Calculations on monoclinic GeSiO$_{4}$ (C2, no. 5) with DFT (PBE) yield an a of 9.014 angstrom, a b lattice parameter of 5.038 angstrom, a lattice parameter c of 9.037 angstrom, a density ρ of 2.879 g cm⁻³, a ⟨d$_{NN}$⟩ of 1.662 angstrom and an angle β between the conventional lattice vectors a and c of 112.2 degrees.

Calculations on rhombohedral VWCN (11$\bar{2}$0) (R3m, no. 160) (slab thickness = 4.6 Å) with DFT (PBE) yield a N(E) within ~0.2 eV of E$_{F}$ of 0.574 states/eV per atom.

Calculations on wurtzite zinc monoxide (10$\bar{1}$0) (slab thickness = 11.4 Å) with DFT (PBEsol) yield a calculated min. direct gap of 1.105 eV. Experiment gives bulk ZnO (P63mc) a band gap of 3.4 eV.

With DFT (LDA), we obtain for the neutral hafnium vacancy (VHf) (site 5 of 5) in hexagonal Hf$_{9}$Zr (P$\bar{6}$m2, no. 187) (40-atom host supercell) a N(E) within ~0.4 eV of E$_{F}$ of 0.956 states/eV per atom.

Calculations on tetragonal lithium indium ditelluride (LiInTe$_{2}$) (I4/mcm, no. 140) with DFT (PBEsol) yield a heat of formation of -0.5 eV/atom.

With DFT (r2SCAN), we obtain for W substituting for V in HfVO4 (Pmn21) (1 in 4) an a of 3.113 angstrom, a b lattice parameter of 9.418 angstrom, a lattice parameter c of 4.703 angstrom, an average of the 6 shortest interatomic distances from the doping site of 1.936 angstrom and a ΔV/V (per-atom volumes) of 3.056 %.

With DFT (PBEsol), we obtain for rhombohedral Sc$_{2}$InGaO$_{6}$ (R3, no. 146) a density ρ of 5.441 g cm⁻³, a ⟨d$_{NN}$⟩ of 2.016 angstrom, an a of 5.293 angstrom, a lattice parameter c of 13.98 angstrom, an average distance between In and its 6 nearest neighbours of 2.187 angstrom and an average distance between Ga and its 6 nearest neighbours of 2.025 angstrom.

With WC, we obtain for theta-tantalum(III) nitride (11$\bar{2}$0) (slab thickness = 7.4 Å) (remark: doubtful: it includes the strain energy of another functional's geometry) an E$_{surf}$ of 3.5 J/m^2.

With DFT (PBEsol), we obtain for tetragonal Hf$_{3}$Ge$_{2}$ (P4/mbm, no. 127) an a of 7.099 angstrom and a lattice parameter c of 3.655 angstrom. As measured, it has a = 7.06, c = 3.72 Å (U3Si2 type).

With DFT (PBE), we obtain for a sheet of BiSbSe3 (R3m) (2 layers) (remark: doubtful) an E$_{vac}$ − E$_{CBM}$ of 5.0 eV.

With PBE0, we obtain for neutral germanium on the silicon site (GeSi) (next to 3 Ge and 1 Si) in monoclinic SiGe (Cm, no. 8) (-2% equibiaxial strain in (11$\bar{2}$0) ∥ cubic {110}, supercell size: 32 atoms) a calculated largest energy gap near the Fermi level of 1.276 eV and a calculated energy gap between occupied and unoccupied states of 1.276 eV. Experimentally, Si0.5Ge0.5 (alloy, amorphous) has an optical gap of 1.43 eV (film, hydrogenated a-Si,Ge:H, about 50 at.% Ge, magnetron sputtered, Tauc plot).

With PET-OMat-S (machine-learned potential), we obtain for hexagonal TaNb$_{5}$N$_{6}$ (P$\bar{6}$m2, no. 187) an elastic stiffness c44 of 196.8 GPa and a Poisson's ratio from the Hill-averaged bulk and shear moduli of 0.229.

Calculations on tetragonal Li$_{3}$TlTe$_{2}$Se (P4/mmm, no. 123) with revPBE yield a bulk modulus B$_{0}$ of 26 GPa.

Calculations on the neutral nitrogen vacancy (VN) in trigonal HfZrCN (P3m1, no. 156) (36-atom cell, chemical potentials of the pure elements) with DFT (PBEsol) yield a formation energy of 2.6 eV.

With PET-OMat-S (machine-learned potential), we obtain for aluminum replacing germanium (AlGe) (site 2 of 3) in monoclinic Ge$_{3}$Si$_{3}$N$_{8}$ (Pm, no. 6) (substitution level 1/6) a substitution energy of -1.6 eV.

With hybrid DFT (HSE06), we obtain for a sheet of hexagonal WSeTe (P6$_{3}$mc, no. 186) (thickness 1 layer) a calculated min. direct gap of 2.044 eV.